Computed values

MgMn$_2$O$_3$ [#71], constrained to the MgCu$_2$O$_3$ lattice | MACE-MPA-0 (machine-learned potential) | highest phonon frequency at q = 0 for the cell used in the calculation: 574.8 cm-1
PbS$_2$ [#58] | r2SCAN meta-GGA | highest phonon frequency at q = 0 for the cell used in the calculation: 491.7 cm-1
LuScSe$_2$O$_6$F$_2$ [#6] | HSE06 hybrid DFT | highest phonon frequency at q = 0 for the cell used in the calculation: 907.6 cm-1
ZnO [#216] | GGA-PBEsol | highest phonon frequency at q = 0 for the cell used in the calculation: 537.6 cm-1
NaLi$_2$AgHfS$_4$ [#111] | r2SCAN+D3(BJ) | highest phonon frequency at q = 0 for the cell used in the calculation: 456.6 cm-1 | formation energy referenced to the P$\bar{4}$3m phases of NaAg$_3$HfS$_4$ and NaLi$_3$HfS$_4$: -6.693 meV per atom
SnZrI$_6$ [#148] | HSE06 hybrid DFT | highest phonon frequency at q = 0 for the cell used in the calculation: 161.3 cm-1
PbSnSeTe [#11] | r2SCAN meta-GGA | highest phonon frequency at q = 0 for the cell used in the calculation: 122.6 cm-1
rhombohedral perovskite lanthanum chromite | GGA-PBEsol (remark: not the ground state) | highest phonon frequency at q = 0 for the cell used in the calculation: 693.5 cm-1 | maximum local spin moment: 2.420 μ_B [experiment: LaCrO3 (Pnma): ordered moment 2.8 μB (for Cr, give or take 0.2)]